Simulation summary

1. cubic intermetallic HfAu2Al (space group #225): PBEsol (remark: doubtful) mean Fermi velocity 7.933 10⁵ m/s
2. CO2 (space group I-42d): PBEsol density 3.188 g/cm³, mean distance to the nearest neighbour 1.396 Å, lattice constant a 3.927 Å, lattice constant c 5.945 Å, mean distance from the C site to its 4 nearest neighbours 1.396 Å; vs experimental value: CO2 (solid, Pa-3): density 1.568 g/cm³ (solid)
3. hexagonal palladium monotelluride (space group #194), same cell size and shape as ScTe: RPBE density of states within about 0.2 eV of the Fermi level 0.670 states/eV per atom
4. AgAlTe2 (space group I-42d): PBEsol volume 29.9 Å³/atom; vs experimental value: volume 29.31 Å³/atom (diffraction)
5. wurtzite cadmium selenide, at a pressure of 1.5 GPa: AM05 volume 27.6 Å³/atom; vs experimental value: CdSe (P63mc) at ambient pressure: volume 28.05 Å³/atom (diffraction)
6. cubic sodium sulphide, (001) biaxial strain, ε = +1%: PET-OMAD-S (machine-learned potential) volume 23.3 Å³/atom; vs experimental value: unstrained Na2S (Fm-3m): volume 23.39 Å³/atom (diffraction)
7. rutile stannic oxide, (001) biaxial strain, ε = +1.5%: PBE hole mass (harmonic mean over directions) 1.488 m_e, energy relative to the unstrained cell 4.347 meV/atom, mean in-plane stress, positive in tension 3.837 GPa
8. B2 TiRu (space group Pm-3m): r²SCAN electron-phonon coupling constant λ 0.128, electrons' mean free path at 300 K 37.12 nm
9. calcite-type aluminum orthoborate: PBEsol elastic constant C33 329.0 GPa, elastic constant C44 113.7 GPa, Poisson's ratio (Hill average) 0.230, longitudinal speed of sound in a polycrystal 10.66 km/s, transverse speed of sound in a polycrystal 6.318 km/s, elastic Debye temperature 1044 K
10. zincblende aluminum arsenide, ε_[001] = -1%, uniaxial: GFN1-xTB (tight binding) energy relative to the unstrained cell 0.308 meV/atom, uniaxial stress, positive in tension -0.449 GPa
11. trigonal silicon carbide (space group #156), +1.5% biaxial strain parallel to (0001), zero out-of-plane strain: GW (G0W0@PBE) calculated smallest direct gap 3.213 eV; vs experimental value: unstrained SiC (3C, F-43m): smallest direct gap 5.8 eV (X5v-X1c critical point transition, assigned with band calculation, reflectivity)
12. cubic potassium magnesium hydride (space group #221), ε_[111] = -1.5%, uniaxial: PBE mean electron effective mass 0.36 m_e
13. CdAg2S2 (space group P-3m1): vdW-DF-C09 shear modulus (Hill average) 11.14 GPa, Young's modulus (Hill average) 32.08 GPa, elastic constant C11 100.2 GPa, elastic constant C12 97.26 GPa, elastic constant C13 75.32 GPa, elastic constant C33 111.3 GPa
14. antifluorite potassium selenide: PBE mean electron effective mass 0.32 m_e
15. trigonal InGaSbP3 (space group #156): LDA density of states within about 0.2 eV of the Fermi level 0.178 states/eV per atom
16. cubic indium gallium antimonide In3GaSb4 (space group #215): PBEsol formation energy -0.07 eV/atom
17. B11 TiCu, +3% biaxial strain parallel to (001), zero out-of-plane strain: PBE density of states within about 0.2 eV of the Fermi level 0.653 states/eV per atom, mean Fermi velocity 3.514 10⁵ m/s, energy relative to the unstrained cell 18.02 meV/atom, mean in-plane stress, positive in tension 7.424 GPa
18. tetragonal yttrium gallium nitride YGaN2 (space group #122): LDA calculated smallest direct gap 2.636 eV
19. hexagonal sodium tin nitride NaSnN (space group #186): LDA formation energy -0.29 eV/atom
20. hexagonal tantalum niobium nitride TaNbN2 (space group #187): PBEsol lowest optical phonon at the zone centre (negative if imaginary) 183.5 cm⁻¹
21. tetragonal intermetallic HfZrNi2Sn2 (space group #115): PBEsol transverse speed of sound in a polycrystal 2.958 km/s, elastic Debye temperature 369.9 K
22. rock-salt YS (space group Fm-3m): r²SCAN electron-phonon coupling constant λ 0.744, electrons' mean free path at 300 K 4.009 nm
23. tetragonal BAl2P2As (space group #119): PET-OMAD-S (machine-learned potential) (remark: without LO-TO splitting) highest zone-center phonon frequency 629 cm-1
24. tetragonal Zn2HgSSe2 (space group #119): PET-OMat-S (machine-learned potential) shear modulus (Hill average) 23.80 GPa, Young's modulus (Hill average) 62.26 GPa, elastic constant C11 89.25 GPa, elastic constant C12 26.36 GPa, elastic constant C13 45.05 GPa, elastic constant C33 75.22 GPa